Computed values

According to r2SCAN, Cs$_{2}$KNbSn$_{5}$ (Cmcm) has a net magnetic moment μ of 0.05 Bohr magnetons per atom.
According to r²SCAN+U+rVV10, Cs$_{3}$Fe$_{2}$Cl$_{9}$ (P6$_{3}$/mmc) has a mass per unit volume of 3.47 g/cm³ and an E$_{hull}$ (compound itself excluded from the hull) of -47 meV/atom.
Experiment gives Rb3Bi2Br9 (orthorhombic, Pnma) a band gap of 2.62 eV. According to HSE06, Rb$_{3}$Bi$_{2}$Br$_{9}$ (R3) has a calculated minimum vertical gap between the valence and conduction bands of 4.34 eV.
In the lab, AgAlTe2 (I-42d) shows a volume of 29.31 Å³/atom (diffraction). According to r²SCAN+rVV10, chalcopyrite AgAlTe$_{2}$ has a cell volume per atom of 30.2 Å³/atom.
At the PBE level, V$_{2}$CoB$_{6}$ (P6/mmm) shows a ΔE$_{f}$ of -0.52 eV per atom.
According to HSE06, Cs2CrSe2 (Immm) has a calculated minimum vertical gap between the valence and conduction bands of 2.76 eV.
At the r²SCAN+U level, Sr$_{10}$Mn$_{7}$Re$_{8}$O$_{44}$ (R-3) (remark: the magnetic order is undecided) shows a max. atomic moment of 4.21 μ_B, a μ$_{0M}$ of 0.16 T, a magnitude of the spin polarization at the Fermi level of 98 % and an energy advantage of parallel spin alignment over the best alternative arrangement of -13 meV per magnetic atom.
According to PBE, La2CoH2 (I4/mmm) has a mass per unit volume of 6.36 g/cm³, an E$_{hull}$ (compound itself excluded from the hull) of 144 meV/atom, an E$_{coh}$ of 3.88 eV per atom and a density of states at the Fermi energy of 0.47 per eV per atom.
Experiment gives CrNbO4 (alloy, P42/mnm) a band gap of 2.39 eV (UV-vis diffuse reflectance). According to r²SCAN+U, CrNbO$_{4}$ (I4$_{1}$md) has a calculated minimum vertical gap between the valence and conduction bands of 2.30 eV.
According to r2SCAN, Cr$_{3}$Ni (P4/mmm) has a mass per unit volume of 7.05 g/cm³, an E$_{hull}$ (compound itself excluded from the hull) of 89 meV/atom, an E$_{coh}$ of 3.69 eV per atom and a density of states at the Fermi energy of 0.75 per eV per atom.
According to r²SCAN+rVV10, γ-CrO(OH) (Cmc2$_{1}$) has a max. atomic moment of 2.41 μ_B and a μ$_{0M}$ of 0.00 T.
At the r²SCAN+rVV10 level, Tl$_{2}$FeSe$_{2}$ (C2/m) shows a max. atomic moment of 3.28 μ_B, a μ$_{0M}$ of 0.00 T and an energy advantage of parallel spin alignment over the best alternative arrangement of -19 meV per magnetic atom.